Hf1 Si2 Ti1 in Pmn21, (100) slab, 5.5 Å slab; GGA-PBEsol; work function: 4.01 eV
Al2 Ti1, (001)-oriented film, about 12 Å thick, with gallium in place of the outermost aluminum; GGA-PBE; work function: 4.09 eV
MoReS4 in Pm, sheet, 2 layers; LDA; work function: 4.66 eV
Fe6 Ge6 Nb1 in P6/mmm, (10-11) slab, 11.5 Å slab; GGA-PBE; work function: 4.53 eV
Al1 Nb1 Ru2 in P4/mmm, (110) slab, 4.4 Å slab; GGA-PBE; work function: 4.55 eV
Pd1 Pt1 Si1 in F-43m, (110) slab, 8.1 Å slab; GGA-PBE; work function: 4.98 eV
Br1 Hg2 P1 in R3m, ultrathin sheet, number of layers: 1; PBE+D3(BJ) (remark: doubtful); work function: 4.90 eV
WC-type zirconium monotelluride, (11-20) slab, 15.2 Å slab; GGA-PBE; work function: 3.64 eV
L21 Ni2MnSn, (110) slab, 8.4 Å slab; GGA-PBEsol; work function: 4.52 eV
NiSb2 in Pnnm, (010) surface, 15.7 Å film; r2SCAN+rVV10; work function: 4.65 eV
Ga1 Pd2 Sb1, (100)-oriented film, thickness: approx. 7 Å, indexing: ordered cell; GGA-PBE; work function: 4.54 eV
Li5 Mg1 in P-62m, (10-10) slab, 18.3 Å slab; RPBE; work function: 2.28 eV
Ni1 Pd1 Si2 in P21, (100) slab, 4.5 Å slab; GGA-PBE; work function: 4.73 eV
Hf1 S2 Se2 Sn1 in Pm, ultrathin sheet, 2L; rev-vdW-DF2 (remark: doubtful); work function: 6.10 eV
molybdenum(IV) telluride in P21/m, ultrathin sheet, number of layers: 1; r2SCAN+D3(BJ); work function: 4.66 eV; vs expt.: MoTe2 (1T' (monoclinic), P21/m): work function 4.5 eV (film, UPS)
Ag1 Ni1, (110)-oriented film, thickness ≈ 8 Å; GGA-PBE; work function: 4.68 eV